hexagonal GeSb4Te7 by GLLB-SC -> calculated energy gap 0.39 eV [observed: GeSb4Te7 (amorphous): optical gap = 0.5 eV (film, optical transmission)]
HfZrO4 [Pc], +2.25% biaxial strain in the (010) plane, other dimensions held by GGA-PBE -> calculated energy gap 3.79 eV
double perovskite NbScBa2O6 by PBE0 -> calculated energy gap 4.89 eV
monoclinic MnCd2MgS4 [#6], shear strain of +1.8% between the [100] and [001] directions by HSE -> calculated energy gap 2.52 eV
rock-salt GeS [#225] by PBE0 (remark: doubtful: the step to a band edge, which was taken from another method's bands, may not hold here) -> calculated energy gap 0.44 eV [observed: GeS (orthorhombic, Pnma): band gap = 1.74 eV (4.2 K)]
hexagonal AlB5P6 [#189], at a pressure of 4 GPa by PBE+D4 -> calculated energy gap 0.00 eV
alpha-GaPO4 [#152], (0001) biaxial strain, ε = +3.6% by HSE06@PBE -> calculated energy gap 6.66 eV [observed: unstrained GaPO4 (P3121): band gap = 7.1 eV]
cubic InAu4Sb [#216], at a pressure of 2 GPa by SCAN -> calculated energy gap 0.00 eV
LiC [Immm], +2% biaxial strain in the (001) plane, other dimensions held by HSE06@PBE -> calculated energy gap 4.78 eV
tetragonal SnPb3STe3 [#123], (001) biaxial strain, ε = +0.5% by LDA -> calculated energy gap 0.00 eV
BiSnSbTe4, isolated sheet by HSE06@PBE -> calculated energy gap 0.91 eV
Ti3SiGe4 [P-43m], on the lattice of Sn3SiGe4 by GGA-PBE -> calculated energy gap 0.00 eV
Tl2Ga2SeSTe2, sheet by GLLB-SC -> calculated energy gap 1.83 eV
SnBeS2 [Cm] by HSE06@PBE -> calculated energy gap 1.97 eV
ordered Sn0.5Ge0.5Se2, isolated sheet by HSE06@PBE -> calculated energy gap 0.78 eV
monoclinic ZnHgSnTe3 [#8] by r2SCAN+rVV10 -> calculated energy gap 0.82 eV
trigonal SnSSe [#156], P3m1 configuration, 40% heteroatomic pairs by r2SCAN+D3(BJ) -> calculated energy gap 0.71 eV [observed: SnSSe (alloy, P-3m1): band gap = 1.59 eV (nanostructure, diffuse reflectance)]
trigonal PtKS6I [#149], (10-10) biaxial strain, ε = +1.5% by GGA-PBE (remark: doubtful: the gap is so narrow that the bands may be crossed or inverted) -> calculated energy gap 0.09 eV
MnCoB2 [Pmn21], +1.6% uniaxial strain along [100] by LDA -> calculated energy gap 0.00 eV
rhombohedral GaAs [#166], cell parameters taken from GaP by GGA-PBEsol (remark: doubtful: the gap is so narrow that the bands may be crossed or inverted) -> calculated energy gap 0.10 eV [observed: unstrained GaAs (cubic, F-43m): band gap = 1.35 eV]
ordered In0.75Ga0.25Te, isolated sheet, biaxial strain ε∥ = +3% by PBEsol+D3 -> calculated energy gap 0.74 eV
orthorhombic SnS [#62], +2% strain along [001], no Poisson relaxation by HSE06@PBE -> calculated energy gap 1.02 eV [observed: unstrained SnS (Pnma): band gap = 1.09 eV (300 K, indirect)]
cubic C [#227], (001) biaxial strain, ε = +3.6% by GGA-PBE -> calculated energy gap 3.02 eV [observed: unstrained C (diamond, Fd-3m): band gap = 5.6 eV (300 K)]
rhombohedral TiMg2GeO6 [#146] by HSE -> calculated energy gap 4.88 eV